Computed values

With PBE, we obtain for the zirconium copper phosphide ZrCuP (P-62m, No. 189) a theoretical band gap of 0.00 eV.
With rSCAN, we obtain for NaH (Fm-3m) a theoretical band gap of 4.32 eV.
Calculations on HfMo2N3 (C2/m) (C2/m order with 50% unlike pairs) with PBE yield a theoretical band gap of 0.00 eV.
Calculations on Mg2PBr (R3m, No. 160) (same cell size and shape as Mg2AsBr) with LDA (VWN) yield a theoretical band gap of 0.24 eV.
Calculations on rutile VO2 (P42/mnm) (no spin) with LDA+U yield a theoretical band gap of 0.00 eV. Experimentally, VO2 (monoclinic M1, P21/c) has a band gap of 0.6 eV.
Calculations on zinc-blende AlP (+0.75% [001] uniaxial strain) with LDA yield a theoretical band gap of 1.40 eV. When unstrained AlP (zincblende, F-43m) is measured, the band gap is 2.43 eV (300 K, indirect).
With rSCAN, we obtain for the barium niobium bismuth oxide BaNb2Bi2O11 (R-3m, No. 166) a theoretical band gap of 1.10 eV.
Calculations on B3AsSb2 (P3m1) with BLYP+D3 yield a theoretical band gap of 0.51 eV.
With BLYP, we obtain for the copper indium aluminum oxide CuIn2Al3O8 (Cm, No. 8) a theoretical band gap of 0.00 eV.
Calculations on CdHgSTe (P3m1, No. 156) (+1.6% isotropic strain within the (0001) plane) with LDA yield a theoretical band gap of 0.00 eV.
Calculations on fluorite-type PtIn2 (+2% isotropic strain within the (001) plane) with PBE yield a theoretical band gap of 0.00 eV.
With r²SCAN+D3(BJ), we obtain for ordered Sb2S0.5Te2.5 (Pm, No. 6) (remark: doubtful: the k-points may have missed a band edge, or a crossing of bands) a theoretical band gap of 0.16 eV.